DFT results

ordered Mg₀.₅Zn₀.₅O [No. 160], +1.5% strain applied along the [112̄0] axis by DFT-PBEsol -> cell length a 3.223 Å, c-axis lattice parameter 15.65 Å, volumetric mass density 4.257 g/cm³, average nearest-neighbour interatomic distance 1.969 Å, min. Zn–1NN distance 1.969 Å, largest Zn–ligand distance in the first coordination shell 1.987 Å
NiB [Cmcm] by DFT-PBEsol -> cell length a 2.892 Å, lattice constant b 7.306 Å, c-axis lattice parameter 2.968 Å, volumetric mass density 7.361 g/cm³, average nearest-neighbour interatomic distance 1.935 Å, min. B–1NN distance 1.787 Å; vs experimental value: a = 2.925, b = 7.396, c = 2.966 Å (diffraction, on the paper's own axes), density 7.13 g/cm³ (CrB type)
face-centered tetragonal indium, at 1 gigapascals by DFT-PBEsol (remark: doubtful: the k-mesh, or the interpolation on it, may be too coarse) -> cell length a 3.356 Å, c-axis lattice parameter 4.452 Å, average nearest-neighbour interatomic distance 3.253 Å, min. In–1NN distance 3.253 Å, largest In–ligand distance in the first coordination shell 3.356 Å; vs experimental value: In (tetragonal, I4/mmm) at ambient pressure: a = 3.252, c = 4.946 Å (299 K)
Pt₅InP [No. 123] by DFT-PBEsol -> cell length a 3.947 Å, c-axis lattice parameter 6.980 Å, volumetric mass density 17.12 g/cm³, average nearest-neighbour interatomic distance 2.532 Å; vs experimental value: a = 3.95, c = 6.981 Å (powder, Rietveld refinement)
anatase titania [No. 141] by DFT-r2SCAN -> cell length a 3.786 Å, c-axis lattice parameter 9.590 Å, volumetric mass density 3.858 g/cm³, average nearest-neighbour interatomic distance 1.937 Å; vs experimental value: a = 3.784, c = 9.507 Å (anatase), density 3830 kg/m³ (anatase)
wurtzite aluminum nitride by DFT-PBEsol -> cell length a 3.114 Å, c-axis lattice parameter 4.984 Å, volumetric mass density 3.253 g/cm³, average nearest-neighbour interatomic distance 1.891 Å; vs experimental value: a = 3.112, c = 4.982 Å (wurtzite), density 3.2 g/cm³ (wurtzite, technical-grade ceramic, approximate guide value)
LaAuGe [No. 186], at 0.5 gigapascals by DFT-r2SCAN -> cell length a 4.483 Å, c-axis lattice parameter 8.197 Å, volumetric mass density 9.510 g/cm³, average nearest-neighbour interatomic distance 2.799 Å, min. Ge–1NN distance 2.602 Å, largest Ge–ligand distance in the first coordination shell 2.602 Å; vs experimental value: LaAuGe (P63mc) at ambient pressure: a = 4.462, c = 8.161 Å (diffraction)
B1 hafnium mononitride by DFT-PBEsol -> cell length a 4.497 Å, volumetric mass density 14.06 g/cm³, average nearest-neighbour interatomic distance 2.248 Å, mean interatomic distance between nitrogen and its 6 nearest neighbouring atoms 2.248 Å; vs experimental value: a = 4.525 Å, density 14 g/cm³
wurtzite zinc(II) oxide [No. 186], at 5 gigapascals by DFT-PBEsol -> cell length a 3.204 Å, c-axis lattice parameter 5.169 Å, volumetric mass density 5.883 g/cm³, average nearest-neighbour interatomic distance 1.952 Å, min. O–1NN distance 1.952 Å, largest O–ligand distance in the first coordination shell 1.959 Å; vs experimental value: ZnO (wurtzite, P63mc) at ambient pressure: a = 3.25, c = 5.206 Å (powder, biosynthesised at pH 12, crystallite size about 15 nm, X-ray diffraction); ZnO (zincite, P63mc) at ambient pressure: density 5.6 g/cm³
bcc molybdenum, at 2.5 gigapascals by DFT-PBEsol -> cell length a 3.118 Å, volumetric mass density 10.51 g/cm³, average nearest-neighbour interatomic distance 2.700 Å, min. Mo–1NN distance 2.700 Å, largest Mo–ligand distance in the first coordination shell 2.700 Å, relative change in volume ΔV/V_0 -0.866 %; vs experimental value: Mo (Im-3m) at ambient pressure: a = 3.147 Å (powder, 298 K, X-ray diffraction); Mo (bcc, Im-3m) at ambient pressure: density 10.22 g/cm³ (293 K)
rutile SnO2 [P42/mnm], -0.75% biaxial strain in the (001) plane by DFT-PBEsol -> cell length a 4.739 Å, c-axis lattice parameter 3.239 Å, volumetric mass density 6.880 g/cm³, average nearest-neighbour interatomic distance 2.054 Å, min. Sn–1NN distance 2.054 Å, largest Sn–ligand distance in the first coordination shell 2.075 Å; vs experimental value: unstrained SnO2 (P42/mnm): density 6.95 g/cm³ (298 K); unstrained SnO2 (tetragonal, P42/mnm): a = 4.737, c = 3.185 Å
Ba (barium metal) [No. 229], +1.2% strain applied along the [111] axis by DFT-PBEsol -> cell length a 4.899 Å, volumetric mass density 3.879 g/cm³, average nearest-neighbour interatomic distance 4.231 Å, min. Ba–1NN distance 4.231 Å, largest Ba–ligand distance in the first coordination shell 4.279 Å, mean transverse normal strain -0.072 %; vs experimental value: unstrained Ba (Im-3m): density 3.65 g/cm³ (293 K); unstrained Ba (α, cI2, Im-3m): a = 5.023 Å (298 K)
CsCl-type MgAg by DFT-PBEsol -> cell length a 3.282 Å, volumetric mass density 6.207 g/cm³, average nearest-neighbour interatomic distance 2.843 Å, mean interatomic distance between magnesium and its 8 nearest neighbouring atoms 2.843 Å; vs experimental value: a = 3.311 Å (diffraction), density 6.05 g/cm³ (beta', single crystal, 250 K)
MoP [P-6m2] by DFT-PBEsol -> cell length a 3.208 Å, c-axis lattice parameter 3.174 Å, volumetric mass density 7.451 g/cm³, average nearest-neighbour interatomic distance 2.439 Å; vs experimental value: a = 3.23 Å (hP2), density 7.34 g/cm³ (hexagonal, 298 K)
ordered Sc₀.₅In₀.₅N [No. 115] by DFT-PBEsol -> cell length a 3.494 Å, c-axis lattice parameter 4.834 Å, volumetric mass density 5.284 g/cm³, average nearest-neighbour interatomic distance 2.107 Å, min. N–1NN distance 2.088 Å, largest N–ligand distance in the first coordination shell 2.162 Å
Ca₂ZnN₂ [No. 139], (001) biaxial strain, ε = +1.6% by DFT-PBEsol -> cell length a 3.607 Å, c-axis lattice parameter 12.39 Å, volumetric mass density 3.576 g/cm³, average nearest-neighbour interatomic distance 2.034 Å, min. Zn–1NN distance 1.822 Å, largest Zn–ligand distance in the first coordination shell 1.822 Å; vs experimental value: unstrained Ca2ZnN2 (I4/mmm): a = 3.583, c = 12.658 Å